We ran hybrid DFT (HSE06) on the (001) surface of BaPt₄Si₄ (space group I4/m) (film 9.2 angstroms in thickness) and found that its vacuum work function is 4.1 eV.

We ran hybrid DFT (HSE06) on a neutral missing calcium atom (VCa) in CaMnAsH (space group P4/nmm) (relative to the pure elements, supercell of 32 atoms) (remark: doubtful: it includes the strain energy of another functional's geometry) and found that its formation enthalpy is 4.4 eV.

When the (010) surface of IrPTe (space group Pca21) (18.2 Å film) is calculated with hybrid DFT (HSE06), the ionization potential (IP) is 5.4 eV.

We ran MACE-MPA-0 (machine-learned potential) on a lead-for-indium substitution (PbIn) (next to 3 Ag and 9 In) in Ag₃In₄Sn (space group P3m1) (substitution level 1/16) and found that its substitution energy E_sub is 0.2 eV.

When a neutral B interstitial in Ir7Si (space group Fm-3m) (32-atom cell) is calculated with DFT (r2SCAN), the largest host-atom relaxation distance is 0.582 Å.

We ran DFT (r2SCAN) on a neutral missing palladium atom (VPd) in PdAu₃Ag₅Sn₃ (space group P3m1) (cell size N_atoms = 48) and found that its density of states within about 0.4 eV of the Fermi energy is 0.327 states/eV per atom.

We ran r2SCAN+SOC on the (010) surface of Ta₃V₂Mo₃ (space group Immm) (film 9.0 angstroms in thickness) and found that its density of states within about 0.2 eV of the Fermi energy is 0.885 states/eV per atom.

We ran PET-OMat-S+D3(BJ) (machine-learned potential) on YScVAsO₈ (space group I-4m2) and found that its elastic constant C44 is 47.68 GPa, its highest Gamma-point phonon wavenumber of the calculated cell is 910.5 cm⁻¹, its energy relative to the composition-weighted average of Y₂VAsO₈ and Sc₂VAsO₈ in their I-4m2 forms is 27.53 meV atom⁻¹, its ν (Hill average) is 0.331, its speed of sound (longitudinal, polycrystalline) is 6.997 km s⁻¹ and its transverse acoustic velocity vT in polycrystalline form is 3.516 km s⁻¹.

We ran r2SCAN+D3(BJ) on CaC₄O₄ (calcium squarate) (space group I4₁/amd) and found that its calculated largest gap near EF is 4.271 eV and its calculated HOMO-LUMO gap is 4.271 eV.

We ran HISS on the (11-20) surface of LuTeH (space group P-6m2) (7.7 Å film) and found that its electron affinity χ is 3.2 eV.

We ran DFT (r2SCAN) on Zr₂Ni₂Sb (space group P4/mbm) and found that its volume is 17 Å³/atom.

We ran DFT (r2SCAN) on V₃Pd₆Cu₂Ag (space group Cmmm) and found that its formation energy per atom is -0.2 eV per atom.

We ran DFT (PBEsol) on the (100) surface of Pt₂CuZn (space group I4/mmm) (film 4.0 angstroms in thickness) and found that its density of states within about 0.2 eV of the Fermi energy is 0.644 states/eV per atom.

We ran DFT (PBEsol) on the (100) surface of BaAuNiSn₂ (space group P4/nmm) (film 7.0 angstroms in thickness) and found that its E_surf is 0.8 J/m^2.

We ran vdW-DF-cx on WMo3Se5Te3 (space group Pm) and found that its calculated largest gap near EF is 0.754 eV and its calculated HOMO-LUMO gap is 0.754 eV.

We ran vdW-DF-cx on an antimony-for-copper substitution (SbCu) in delafossite cuprous aluminate (space group R-3m) (substitution level 1/13) (remark: doubtful: it includes the strain energy of another functional's geometry) and found that its substitution energy E_sub is 1.1 eV.

We ran r2SCAN+SOC on a lutetium-for-scandium substitution (LuSc) (site 3 of 4) in Sc₅Ga₃ (space group C2/m) (substitution level 1/20) and found that its density of states within about 0.4 eV of the Fermi energy is 0.791 states/eV per atom.

When Ti substituting for Zn (site 2 of 2) in Zn3V2O8 (space group Cmce) (1 in 6) is calculated with DD-r2SCANH (remark: doubtful), the calculated largest gap near EF is 2.703 eV. When undoped Zn3V2O8 (Cmce) is measured, the band gap is 2.96 eV (powder, UV-vis absorption edge with integrating sphere).

We ran DFT (r2SCAN) on Ca₂Ta₃NbRu₆ (space group I4mm) and found that its formation energy per atom is -0.3 eV per atom.

When an antimony-for-niobium substitution (SbNb) in TiNbCN (space group I4₁md) (substitution level 1/8) is calculated with hybrid DFT (HSE06), the density of states within about 0.4 eV of the Fermi energy is 0.240 states/eV per atom.

When a neutral tungsten antisite on the chromium site (WCr) in WCrB (space group Immm) (relative to the pure elements, supercell of 30 atoms) is calculated with hybrid DFT (HSE06) (remark: doubtful: it includes the strain energy of another functional's geometry), the formation enthalpy is 0.0 eV.

We ran PET-OMat-S (machine-learned potential) on LaAuGa2 (space group Cmcm) and found that its formation energy per atom is -0.7 eV per atom.

When an arsenic-for-nitrogen substitution (AsN) (next to 4 Ga) in ordered Ga₀.₈Al₀.₂N (space group Imm2) (substitution level 1/25) is calculated with DFT (r2SCAN), the a-axis lattice constant is 3.194 Å, the b lattice parameter is 15.98 Å, the length of lattice vector c is 4.513 Å, the mean dopant-site bond length (CN = 4) is 2.261 Å and the volumetric strain based on volume per atom is 3.039 %.

When Zn substituting for Ga (6-fold site) in a sheet of Ga2S3 (1 in 16) is calculated with DFT (PBEsol), the substitution energy E_sub is 1.3 eV.